{"formula": "AgNaPd", "sg": "F-43m", "xc": "r2SCAN", "ΔE_f [eV per atom]": 0.2}
{"formula": "Cd2ISb", "sg": "R-3m", "xc": "r2SCAN+rVV10", "ΔE_f [eV per atom]": -0.2}
{"formula": "BCu2GaSe4", "sg": "I-4", "xc": "HSE06", "ΔE_f [eV per atom]": -0.4}
{"formula": "CaGa2", "sg": "Imma", "xc": "r2SCAN", "ΔE_f [eV per atom]": -0.6, "experiment": "CaGa2 (P63/mmc): formation enthalpy = -116 kJ/mol (give or take 0.05, at 298 K, by liquid-gallium solution calorimetry)"}